Simulation summary

crystal, space group, system, functional, remark, calculated band gap [eV], experiment
Al2PSb, R3m, -1.2% biaxial strain in the (0001) plane, TASK, -, 1.17, -
Pd9MgZn2, P-3m1, -, PBEsol, -, 0.00, -
orthorhombic TaNb₃AsBi₃, Pmm2, "ε_[010] = -2.4%, uniaxial", HISS, -, 0.00, -
zinc telluride, -, -, DD-r2SCANH, -, 2.40, band gap = 2.39 eV (2 K)
hexagonal MgPd₂Cd₃, P6/mmm, with the lattice vectors of MgPd₂Zn₃, HSEsol, -, 0.00, -
Heusler ZrPd₂Al, -, -, PBEsol+SOC, -, 0.00, "band gap = 0 eV (Heusler, a metal, no gap)"
monoclinic AlGaO₃, C2/m, -, HSE06, -, 5.30, "AlGaO3 (alloy, R-3c): band gap = 6.45 eV (film, XPS energy-loss onset)"
orthorhombic InSbS₃, Pmn2₁, with the lattice vectors of BiSbS₃, DSH, "doubtful: a control may not isolate what it is meant to, or may not be quite as described", 1.44, -
monoclinic Ge₅Si₃, Pm, +2.4% (001) biaxial strain, LDA, -, 0.00, -
monoclinic Be₂Ge₂PAs₃, C2, -, HSE06, -, 1.31, -
Rh3Sn, Pm-3m, -, r2SCAN, -, 0.00, -
orthorhombic Si₄C₃Ge, Pmm2, at 6 GPa, LAK, -, 0.00, -
cubic BaSrZnTeO₆, F-43m, -, HSE06, -, 3.01, -
orthorhombic Be₂CdS₂Se, Cmc2₁, -, HSE06, -, 3.61, -
LaAuSe2, Pnnm, "-4.5% biaxial strain in the (010) plane, other dimensions held", HSE06, -, 1.90, -
rhombohedral SiAsH, R3m, with the lattice vectors of SiPH, OFR2, -, 1.72, -
Al2BP3, I-4m2, +2.25% shear strain between [110] and [001], PBEsol, -, 0.71, -
HfTiSe4, Pmn21, on the lattice of HfTiS4, TPSS, -, 0.00, -
Ag2CdSiSeTe3, Cm, -, HSE06, -, 1.10, -
MgBe2S3, Cc, -, TASK, -, 4.53, -
cubic BaSrSi₄, F-43m, -, HSE06, -, 0.57, -
rhombohedral CsK₂BiF₆, R3, at 3 GPa, HSE06, -, 6.24, -
orthorhombic Sr₂MgP₂, Cmc2₁, -, HISS+SOC, -, 2.29, -
CdI2-type silicon(IV) sulfide, -, +3% (0001) biaxial strain, HSE06+D3, -, 2.17, -
Pb4GeTe5, Immm, -, PBEsol, -, 0.43, -
orthorhombic TiWN₂, Pmm2, -, HSE06, -, 0.00, -
rhombohedral CdZnS₂, R3m, "ε_[0001] = -1.6%, uniaxial", r2SCAN0, -, 3.46, -
monoclinic Cs₂Al₂As₂S, C2/m, at 6 GPa, B3LYP, -, 2.84, -
cubic InYCu₄, F-43m, -, HSE06, -, 0.00, -
cubic ScSeCl, F-43m, -, evGW@r2SCAN, -, 3.33, -
triclinic ZrTi₃S₈, P1, -, r2SCAN, -, 0.44, -
cubic MnAu₂Ga, Fm-3m, with the lattice vectors of MnCu₂Ga, HSEsol, -, 0.00, -